First-principles data

Compound & Symmetry & System & Method & Remark & Result & expt. \\
\hline
Pd4CuIn5 & P3m1 & - & DFT (LDA) & - & D(E) averaged from about 0.2 eV below to about 0.2 eV above E$_{F}$ 0.442 states/eV per atom & - \\
HoCoC & P4$_{2}$/mmc, #131 & - & PBEsol+SOC & - & D(E) averaged from about 0.2 eV below to about 0.2 eV above E$_{F}$ 1.635 states/eV per atom; maximum atom-resolved spin moment 3.585 μ_B; largest single-atom μ$_{orb}$ (magnitude) 4.020 μ_B & - \\
CoPtPdCu & F$\bar{4}$3m, #216 & - & SCAN+rVV10 & - & D(E) averaged from about 0.2 eV below to about 0.2 eV above E$_{F}$ 0.712 states/eV per atom; mean Fermi velocity ⟨v$_{F}$⟩ 3.244 10⁵ m/s; spin polarization near the Fermi level -72.49 %; maximum atom-resolved spin moment 2.241 μ_B & - \\
RuCoAg$_{2}$Al$_{6}$ & P3m1, #156 & -3.6% equibiaxial strain in (10$\bar{1}$0), other strain components zero & hybrid DFT (HSE06) & - & D(E) averaged from about 0.2 eV below to about 0.2 eV above E$_{F}$ 0.264 states/eV per atom; E(ε) − E(0) 42.66 meV/atom; direction-averaged in-plane stress σ$_{ip}$ (positive for tension) -13.06 GPa & - \\
In2NSb & R3m & +3% shear strain between [0001] and [11-20] & DFT (r2SCAN) & - & D(E) averaged from about 0.2 eV below to about 0.2 eV above E$_{F}$ 0.277 states/eV per atom; mean Fermi velocity ⟨v$_{F}$⟩ 5.096 10⁵ m/s; E(ε) − E(0) 0.978 meV/atom; shear stress τ 0.430 GPa & - \\
La$_{2}$Ir$_{3}$NiP$_{4}$ & P$\bar{4}$m2, #115 & - & BLYP & - & D(E) averaged from about 0.2 eV below to about 0.2 eV above E$_{F}$ 0.599 states/eV per atom & - \\
Ni$_{3}$Cu$_{2}$Zn$_{3}$ & Immm, #71 & -3% equibiaxial strain in (001) & DFT (r2SCAN) & - & D(E) averaged from about 0.2 eV below to about 0.2 eV above E$_{F}$ 0.315 states/eV per atom; E(ε) − E(0) 25.27 meV/atom; direction-averaged in-plane stress σ$_{ip}$ (positive for tension) -12.34 GPa & - \\
Mn$_{3}$Ga$_{4}$ & Immm, #71 & - & HLE17 & - & D(E) averaged from about 0.2 eV below to about 0.2 eV above E$_{F}$ 0.454 states/eV per atom; spin polarization near the Fermi level -34.68 %; maximum atom-resolved spin moment 3.772 μ_B & - \\
Au6Al & R-3 & at 5 GPa & DFT-PBEsol & - & D(E) averaged from about 0.2 eV below to about 0.2 eV above E$_{F}$ 0.310 states/eV per atom & - \\
Ta$_{2}$CN & I4$_{1}$/amd, #141 & - & DFT-PBEsol & - & D(E) averaged from about 0.2 eV below to about 0.2 eV above E$_{F}$ 0.411 states/eV per atom; total energy with respect to the P3m1 structure -507.0 meV/atom & - \\
CsMnF$_{6}$ & R$\bar{3}$m, #166 & constrained to the CsReF$_{6}$ lattice & DFT-PBEsol & doubtful: the average over energy may be far from the value at the Fermi level itself, and can even change the other way & D(E) averaged from about 0.2 eV below to about 0.2 eV above E$_{F}$ 0.977 states/eV per atom & - \\
YMn2B2 & I4/mmm & - & DFT (LDA) & - & D(E) averaged from about 0.2 eV below to about 0.2 eV above E$_{F}$ 0.734 states/eV per atom; spin polarization near the Fermi level 24.51 %; maximum atom-resolved spin moment 0.693 μ_B; magnetocrystalline anisotropy K per atom (K > 0 for an easy axis) 0.000 meV/atom; K$_{u}$ -0.006 MJ/m³; orbital moment of the most magnetic element 0.023 μ_B & - \\
MoMn$_{2}$Al$_{5}$ & I4/mmm, #139 & - & hybrid DFT (HSE06) & - & D(E) averaged from about 0.2 eV below to about 0.2 eV above E$_{F}$ 0.299 states/eV per atom; spin polarization near the Fermi level -15.39 %; maximum atom-resolved spin moment 3.650 μ_B & - \\
MgTaCo2 & Fm-3m & - & r2SCAN+SOC & - & D(E) averaged from about 0.2 eV below to about 0.2 eV above E$_{F}$ 0.354 states/eV per atom; maximum atom-resolved spin moment 0.824 μ_B; largest single-atom μ$_{orb}$ (magnitude) 0.029 μ_B & - \\
AlB2-type CrB$_{2}$ & - & - & DFT (r2SCAN) & - & D(E) averaged from about 0.2 eV below to about 0.2 eV above E$_{F}$ 0.344 states/eV per atom; mean Fermi velocity ⟨v$_{F}$⟩ 3.787 10⁵ m/s; spin polarization near the Fermi level 63.31 %; maximum atom-resolved spin moment 2.070 μ_B & ordered moment = 0.5 μB (for Cr, in a cycloidal order, by neutron scattering, on a very thin sample) \\
V$_{3}$Mo$_{2}$ & R$\bar{3}$m, #166 & - & vdW-DF-cx & - & D(E) averaged from about 0.2 eV below to about 0.2 eV above E$_{F}$ 0.841 states/eV per atom & - \\
Cu$_{2}$In$_{3}$Sb$_{2}$ & C2/m, #12 & - & HSE12 & - & D(E) averaged from about 0.2 eV below to about 0.2 eV above E$_{F}$ 0.316 states/eV per atom & - \\
NiCu$_{9}$ & Cm, #8 & uniaxial [001] strain of -1% & DFT (r2SCAN) & - & D(E) averaged from about 0.2 eV below to about 0.2 eV above E$_{F}$ 0.363 states/eV per atom; E(ε) − E(0) 0.446 meV/atom; applied uniaxial stress (σ > 0 for tension) -1.236 GPa & - \\
BaTiSe$_{3}$ & P6$_{3}$/mmc, #194 & uniaxial [0001] strain of +1% & vdW-DF-cx & doubtful & D(E) averaged from about 0.2 eV below to about 0.2 eV above E$_{F}$ 0.341 states/eV per atom & - \\
HfAg3 & P4/nmm & - & DFT-PBEsol & - & D(E) averaged from about 0.2 eV below to about 0.2 eV above E$_{F}$ 0.444 states/eV per atom & - \\
MnCo2Ge & Fm-3m & +1.5% biaxial strain in the (001) plane & DFT (r2SCAN) & - & D(E) averaged from about 0.2 eV below to about 0.2 eV above E$_{F}$ 0.338 states/eV per atom; mean Fermi velocity ⟨v$_{F}$⟩ 5.178 10⁵ m/s; spin polarization near the Fermi level 73.92 %; maximum atom-resolved spin moment 3.268 μ_B; orbital moment of the most magnetic element 0.012 μ_B; E(ε) − E(0) 4.566 meV/atom & unstrained MnCo2Ge (Fm-3m): ordered moment = 3.25 μB (for Mn, XMCD) \\
IrS$_{2}$ & P4$_{2}$/mnm, #136 & - & SCAN & - & D(E) averaged from about 0.2 eV below to about 0.2 eV above E$_{F}$ 0.803 states/eV per atom & - \\
Sr$_{2}$Pt$_{3}$LiAs$_{4}$ & P$\bar{4}$m2, #115 & - & HSEsol & - & D(E) averaged from about 0.2 eV below to about 0.2 eV above E$_{F}$ 0.267 states/eV per atom & - \\
NiAg6 & I4/mmm & - & DFT (r2SCAN) & - & D(E) averaged from about 0.2 eV below to about 0.2 eV above E$_{F}$ 0.413 states/eV per atom & - \\